DFT results

PBE predicts that ZrC (zirconium carbide) in P63mc, no. 186 (remark: doubtful) has a density of states within about 0.2 eV of the Fermi level of 0.070 states/eV per atom.

r²SCAN gives Ag3In in P-3m1, no. 164 (under biaxial strain of -1.2% in the (0001) plane) (remark: doubtful) a mean Fermi velocity of 12.70 10⁵ m/s.

PBEsol gives ScGeSbTe4 in F222, no. 22 (ordered I-4m2 structure) (remark: doubtful: the gap is so narrow that the bands may be crossed or inverted) a calculated band gap of 0.10 eV.

PBE gives Zn2SnGeO6 in R3, no. 146 (under biaxial strain of -1.5% in the (0001) plane) a volume of 10.7 Å³ per atom.

r2SCAN+D3(BJ) gives Mo4S3Se4Te in P3m1, no. 156 a hole mass (harmonic mean over directions) of 1.136 m_e.

LDA gives InGaNAs in R3m, no. 160 a volume of 18.2 Å³ per atom.

PBEsol gives In5N2P2As in I-4m2 a lattice constant a of 3.944 Å, a lattice constant c of 27.59 Å, a density of 5.719 g/cm³ and a mean distance to the nearest neighbour of 2.357 Å.

LDA predicts that orthorhombic tridymite (silica) in C2221, no. 20 (+2% uniaxial deformation along [010], cell otherwise fixed) (remark: doubtful) has a hole mass (harmonic mean over directions) of 2.362 m_e.

rev-vdW-DF2 predicts that Pb2Si3C3Sn2 in R3m, no. 160 (using the Ge2Si3C3Sn2 cell parameters) has a density of states within about 0.2 eV of the Fermi level of 0.226 states/eV per atom.

GW (G0W0 from PBE) gives BN (boron nitride) in Fmm2, no. 42 a calculated smallest direct gap of 6.226 eV. Measurements on BN (hexagonal (h-BN), P63/mmc) find a smallest direct gap of 6.45 eV (film, doped, 300 K, photocurrent excitation spectroscopy).

PBE gives W2MoO9 in Cmmm, no. 65 (remark: doubtful: the gap is so narrow that the bands may be inverted) a hole mass (harmonic mean over directions) of 1.915 m_e.

PET-OMAD-S (machine-learned potential) gives NaYBi6 in P4/mmm, no. 123 an energy of formation of -0.32 eV per atom.

rev-vdW-DF2 gives TiPtS4 in P2/m, no. 10 a density of 5.431 g/cm³, a mean distance to the nearest neighbour of 2.417 Å, a lattice constant a of 5.598 Å, a lattice constant b of 3.493 Å, a lattice constant c of 5.807 Å and a β of the conventional cell of 91.65 °.

PBE gives Ag3CuIn4 in Pmm2 (-0.75% biaxial strain in the (001) plane) a volume of 21.2 Å³ per atom.

PET-MAD-S 1.6 (machine-learned potential) predicts that Li2AuGe in F-43m, no. 216 has a volume of 14.7 Å³ per atom. In the lab, it shows a volume of 14.68 Å³/atom (diffraction).

PBE predicts that CdTaO3 in Pm-3m, no. 221 has a density of 8.671 g/cm³, a mean distance to the nearest neighbour of 2.181 Å, a lattice constant a of 4.028 Å and a mean distance from the Cd site to its 12 nearest neighbours of 2.849 Å.

MACE-MPA-0 (machine-learned potential) predicts that CrTi2VC4 in C2/m, no. 12 (under biaxial strain of -1.6% in the (100) plane) has a volume of 9.0 Å³ per atom.

PBEsol gives GaAlP2 in P-4m2, no. 115 (under biaxial strain of -1.2% in the (110) plane) an energy relative to the unstrained cell of 2.570 meV/atom and a mean in-plane stress, positive in tension of -1.656 GPa.

PBEsol gives RuPt3Ni4Si8 in Pm, no. 6 an energy of formation of -0.65 eV per atom.

PBE gives half-Heusler titanium nickel tin in F-43m, no. 216 (under biaxial strain of +2.25% in the (001) plane) a calculated smallest direct gap of 1.002 eV.

BLYP predicts that BaSr2Cl6 in P-6 (-4.5% biaxial strain in the (0001) plane) has a mean electron mass of 0.57 electron masses.

PBEsol gives MoFeB2 in Pmc21 (+2% biaxial strain in the (100) plane) a longest distance from Mo to its first shell of neighbours of 2.377 Å and a strain normal to the (100) plane of -1.456 %.

r²SCAN predicts that Sn2CSi5 in P-42m, no. 111 has a density of 4.002 g/cm³, a mean distance to the nearest neighbour of 2.202 Å, a lattice constant a of 5.386 Å, a lattice constant c of 5.577 Å and a mean distance from the C site to its 4 nearest neighbours of 2.027 Å.

CHGNet 0.3.0 (machine-learned potential) predicts that MgCr2Te4 in Fd-3m (at 5 GPa) has a bulk modulus of 113 GPa.